- Eu6Ni16Si7 [No. 225]: PBE+U volume 14.6 Å³/atom
- ordered Sb2Te0.5Se0.5 [No. 164]: GGA-PBE volume 30.8 Å³/atom
- 3C-SiC [F-43m], +1% biaxial strain in the (001) plane: Tersoff (force field) volume 10.2 Å³/atom [observed: unstrained SiC (F-43m): volume = 10.35 Å³/atom (diffraction)]
- ordered NbAs0.25P0.75 [No. 5], -3% biaxial strain in the (001) plane: PET-OMat-S (machine-learned potential) volume 15.8 Å³/atom